EuPb3 (Pm-3m): theory against experiment

### Formation energy
| source | value | notes |
|---|---|---|
| r²SCAN+rVV10 | -0.511 eV/atom | calculated |
| GGA-PBE | -0.408 eV/atom | calculated |
| r²SCAN | -0.49 eV/atom | calculated |
| expt. | -41.94 kcal/mol, or -0.4547 eV/atom | formation enthalpy, AuCu3 type, 298 K, DTA |

### Curie-Weiss temperature
| source | value | notes |
|---|---|---|
| r²SCAN+U | -97 K | calculated |
| expt. | -47 K | AuCu3 type |

### Volume
| source | value | notes |
|---|---|---|
| r²SCAN+rVV10 | 29.24 Å³/atom | calculated |
| GGA-PBE | 30.7 Å³/atom | calculated |
| r²SCAN | 29.99 Å³/atom | calculated |
| expt. | 29.74 Å³/atom | diffraction |